β-LiGaO2 by HSE06 hybrid DFT -> theoretical min. direct gap 5.09 eV, theoretical band gap including spin-orbit coupling 5.09 eV; vs expt.: band gap = 5.6 eV (orthorhombic), band gap = 5.6 eV (powder, optical band gap)
orthorhombic Na3CuO2 (Ibam) by HSE06 hybrid DFT -> theoretical min. direct gap 2.70 eV
Y4Ga2O9 (P21/c) by HSE06 hybrid DFT -> theoretical min. direct gap 5.35 eV
Cd2GeSe4 (I-42m) by HSE06 hybrid DFT -> theoretical min. direct gap 2.37 eV, theoretical band gap including spin-orbit coupling 2.23 eV, crystallographic density Dx 5.01 g/cm3, energy relative to the most stable decomposition products 11 meV/atom
ZrSnO4 (Cmmm) by HSE06 hybrid DFT -> theoretical min. direct gap 3.89 eV
monoclinic Cs2SiSe4 (C2/m) by HSE06 hybrid DFT -> theoretical min. direct gap 2.97 eV
RbW2O6 (R3m) by HSE06 hybrid DFT -> theoretical min. direct gap 0.55 eV, crystallographic density Dx 6.69 g/cm3, energy relative to the most stable decomposition products 46 meV/atom
ZnGe(PO4)2 (P3221) by HSE06 hybrid DFT -> theoretical min. direct gap 6.10 eV